Simulation summary

With rVV10, we obtain for CuCl3 in No. 12 (remark: not the ground state) a largest spin moment on one atom of 0.713 μB.

With TASK, we obtain for NiO2F2 in No. 2 (at the lattice parameters of PdO2F2) a largest spin moment on one atom of 1.428 μB.

With r²SCAN+SOC, we obtain for RhCsF6 in No. 148 a largest spin moment on one atom of 1.258 μB and a largest orbital moment on one atom, in size of 0.005 μB.

With PBEsol, we obtain for Ba2LaRuO6 in R-3 (+2% uniaxial strain along [11-20]) (remark: not the ground state) a largest spin moment on one atom of 1.664 μB, an energy relative to the unstrained cell of 1.874 meV/atom and a uniaxial stress, positive in tension of 2.250 GPa. Experimentally, unstrained Ba2LaRuO6 (P-1) has an ordered moment of 1.96 μB (powder, for Ru, neutron diffraction).

Calculations on VInSbF6 in P3 (+2% biaxial strain in the (0001) plane) with HSE12s yield a largest spin moment on one atom of 2.420 μB.

Calculations on GdKTe2 in No. 166 (under uniaxial strain of +1.6% in the [0001] direction) with PBEsol yield a largest spin moment on one atom of 6.955 μB, an energy relative to the unstrained cell of 0.968 meV/atom and a uniaxial stress, positive in tension of 0.560 GPa.

Calculations on LaNiO4 in P-1 (+1% uniaxial strain along [001]) with HISS yield a largest spin moment on one atom of 0.912 μB.

With MS0, we obtain for HgMn4SeTe4 in No. 82 (remark: not the ground state) a largest spin moment on one atom of 4.495 μB.